Computed values

1. Zr5AgIn4(110) in No. 123, 8.8 Å thick: HSE06 work function Φ 3.9 eV
2. Nb2Al3(100) in No. 12, 10.4 Å thick: PBEsol work function Φ 4.1 eV
3. MnPtGe(11-20) in No. 187, 4.2 Å thick: PBEsol work function Φ 4.7 eV
4. AgCu3(001) in No. 74, 14.7 Å thick: mBEEF work function Φ 4.5 eV
5. Zr4CuGa(101) in No. 124, 8.1 Å thick: optB88-vdW work function Φ 3.3 eV
6. SrIn5 in Cmmm, (100) surface, 4.7 Å film: r2SCAN (remark: doubtful) work function Φ 3.7 eV
7. PdS(11-20) in No. 194, 9.0 Å thick: PBEsol work function Φ 5.2 eV
8. Hf2Co3Ge(10-10) in No. 194, 12.9 Å thick: HSE06 work function Φ 4.0 eV
9. La4CuZn(110) in No. 123, 10.5 Å thick: WC work function Φ 2.2 eV
10. BaPdAlSi2(100) in No. 119, 6.4 Å thick: r²SCAN+rVV10 work function Φ 3.7 eV
11. CrRu2(010) in No. 62, 8.0 Å thick: vdW-DF2 work function Φ 4.8 eV
12. Mo2CoNiSi2(11-20) in No. 160, 7.7 Å thick: LDA work function Φ 5.0 eV
13. Zr2Ni2Sn in P42/mnm, (100) surface, 3.5 Å film: HSEsol work function Φ 3.8 eV
14. Hf4GaSnN2(11-20) in No. 187, 8.0 Å thick: HSE12s work function Φ 3.4 eV
15. ZrTaSi in P4/nmm, (100) surface, 7.6 Å film: r2SCAN work function Φ 4.0 eV
16. Sc3Zn7Ga2(100) in No. 12, 8.5 Å thick: LDA work function Φ 3.5 eV
17. YScIrZn(110) in No. 216, 9.5 Å thick: PBEsol work function Φ 3.4 eV
18. CdVO3 in Pnma, (100) surface, 14.3 Å film: PBEsol work function Φ 3.5 eV
19. Ti2TaBi(110) in No. 123, 7.4 Å thick: HISS work function Φ 4.3 eV
20. HfMnIr2(110) in No. 225, 4.4 Å thick: HSE06 work function Φ 4.3 eV
21. Mn(001) in No. 63, 13.1 Å thick: r2SCAN (remark: doubtful) work function Φ 4.9 eV; vs experiment: Mn (bcc): work function 4.1 eV
22. Sc5Bi(100) in No. 65, 4.5 Å thick: HSEsol+SOC work function Φ 3.3 eV
23. ScCuGe(10-10) in No. 189, 5.6 Å thick: r²SCAN+SOC work function Φ 3.3 eV
24. LaTa2Ru3(110) in No. 123, 4.4 Å thick: HSEsol+SOC work function Φ 3.8 eV
25. CrPdAs(010) in No. 62, 7.5 Å thick: r²SCAN+rVV10 work function Φ 4.7 eV
26. Pt5NiGe4(010) in No. 38, 6.9 Å thick: HISS work function Φ 5.0 eV
27. Y5Ru4Ga(110) in No. 123, 9.6 Å thick: WC work function Φ 3.2 eV
28. CaIrNiP2(100) in No. 119, 9.9 Å thick: HSE06 work function Φ 4.0 eV
29. Hf2CrRh(110) in No. 123, 4.5 Å thick: r2SCAN work function Φ 4.0 eV
30. Hf3Ru2Pd, (101)-oriented film, around 12 Å thick, {310} surface in the parent cubic setting, substitutional Fe on the outermost Ru sites: PBEsol work function Φ 3.8 eV
31. LaYZn2In2(11-20) in No. 164, 4.6 Å thick: r²SCAN+rVV10+SOC work function Φ 3.8 eV
32. CdI2-type TiTe2, 2D sheet, 2 monolayers: PBEsol work function Φ 5.0 eV; vs experiment: TiTe2 (1T-CdI2 type, P-3m1): work function 5.5 eV ((001) face, very-low-energy electron diffraction)